Compound	Symmetry	Case	Method	Remark	Result	measured
Mo₃S₈Ta	P-6m2	-	r2SCAN+D3(BJ)-ATM	-	electronic density of states near the Fermi level (within about 0.4 eV) 0.167 states/eV per atom	-
β-antimony tetroxide	-	-	HSE06@PBE	-	computed direct band gap 3.374 eV	SbO2 (Pna21): band gap 3.26 eV (powder, UV-vis absorption at room temperature)
CdMg₃S₃Te	P3m1	biaxially strained by -1% in the (0001) plane	r²SCAN	-	cell volume per atom 25 Å³/atom	-
CdPbTe₂	R-3m	biaxially strained by +0.75% in the (0001) plane	GGA-PBEsol	-	strain energy 0.545 meV atom⁻¹; avg. in-plane stress (+ = tension) 0.467 GPa	-
La₄NiO₈Pd	C2/m	-	r2SCAN+rVV10	not the ground state	net magnetization 0.1 μ_B/atom	-
HgMnSSe	Cm	biaxially strained by +3% in the (001) plane	PET-OMat-S (machine-learned potential)	doubtful	strain energy 11.17 meV atom⁻¹; avg. in-plane stress (+ = tension) 2.279 GPa	-
CdMgS₂	R3m	biaxially strained by +1.5% in the (0001) plane	GLLB-SC	-	computed electronic band gap 3.5 eV	-
AgNi	Pm-3m	-	rev-vdW-DF2	-	average electron speed at the Fermi level 2.376 10⁵ m/s; highest spin magnetic moment among all atomic sites 0.237 Bohr magnetons	-